DFT results

compound  space group  case  lab value  method  remark  electron affinity [eV]
rock-salt SnSe  Fm-3m  (001) surface, 14.9 Å film  SnSe (orthorhombic (GeS-type, Pnma)): electron affinity = 4.03 eV ((100) face, photoemission plus optical absorption)  r2SCAN  -  3.8
CsBrF₆ (cesium hexafluorobromate(V))  R3̄m  (112̄0) surface, 8.6 Å thick  -  r²SCAN-L  -  4.4
MgMnBi₂S₄Br₂  C2/m  (010) surface, 7.8 Å thick  -  HISS  not the ground state  3.6
GdCuO₂  -  film with its surfaces parallel to the (112̄0) planes, ca. 7 Å thick, in the ordered crystal's own setting, outermost Gd sites occupied by Co  -  r2SCAN  -  4.6
GeO2  C2/m  (001) surface, 15.1 Å film  -  AM05  -  5.6
Mg₂AgGaS₄  I4̄2m  (100) surface, 5.7 Å thick  -  HSE06  -  4.1
NaLi4NBr2  R-3m  (11-20) surface, 3.8 Å film  -  HSE06  -  1.8
CaZn₂Bi₂  P3̄m1  (112̄0) surface, 9.1 Å thick  -  r²SCAN+SOC  -  3.2
pyrite-type SiN₂  -  (110) surface, 6.3 Å thick  -  PBEsol  -  5.1
Ca2AsH  P4/nmm  (001) surface, 8.1 Å film  -  HSE03  -  1.4
ScWN3  P21/m  (001) surface, 7.5 Å film  -  HLE16  -  4.9
layered hexagonal MgMoN₂  -  (112̄0) surface, 4.3 Å thick  -  HSE06  -  3.7
ordered Cs₀.₅Na₂.₅Bi  P3m1  (112̄0) surface, 13.6 Å thick  -  HSE06  -  3.0
Mg₂CdSe₂Te  Cmc2₁  (100) surface, 13.0 Å thick  -  PBEsol  -  3.8
ordered Sr₀.₅Ca₀.₅O₂  C2/m  (010) surface, 7.1 Å thick  -  PBEsol  -  1.7
CaAl₂Se₄  -  film with its surfaces parallel to the (100) planes, ca. 7 Å thick, in the ordered crystal's own setting, outermost Se sites occupied by S  -  HSE06  -  2.8
HfSe₂ (hafnium(IV) selenide)  R3̄m  two-dimensional (2D) nanosheet, 1L nanosheet  -  HSE12  -  4.7
Ge₃SSeTe  Cm  (010) surface, 7.9 Å thick  -  HSE06  -  3.9
ordered MgS₀.₅Te₀.₅  R3m  (112̄0) surface, 8.5 Å thick  -  mTASK  -  1.2
PbClI  P4/nmm  (100) surface, 11.8 Å thick  -  PBEsol  -  4.5
Pb₃Zn₂S₅  C2/m  (010) surface, 6.1 Å thick  -  PBEsol  -  4.3
Li2TeCl6  P-31m  sheet, 3 layers  -  HSE06+D3  -  4.0
FrLiPo  P4/nmm  (100) surface, 15.4 Å thick  -  HSE06  -  2.2
Ge6SiC  Cm  (010) surface, 9.4 Å film  -  optB88-vdW  -  4.3
K₂Ag₂GeSe₄  Fddd  (010) surface, 10.2 Å thick  -  r2SCAN  -  3.5
Na₂ZnSiSe₄  I4̄  (100) surface, 13.3 Å thick  -  PBEsol  -  3.5
Y₂PtAs₂  -  film with its surfaces parallel to the (112̄0) planes, ca. 8 Å thick, in the ordered crystal's own setting  -  PBEsol  -  3.8
Ga₃TeSeS  -  two-dimensional (2D) nanosheet  -  LDA  doubtful  4.2
β-barium fluorozirconate  -  (110) surface, 15.8 Å thick  -  r²SCAN+D3(BJ)-ATM  -  1.9
RbKBrI  P4/mmm  (110) surface, 13.8 Å thick  -  PBEsol  -  1.7
NbGaF₆  -  film with its surfaces parallel to the (001) planes, ca. 13 Å thick, in the ordered crystal's own setting  -  r2SCAN  -  4.5
MgMn₂O₈  P3̄m1  two-dimensional (2D) nanosheet, 3 monolayers  -  HSEsol  -  6.6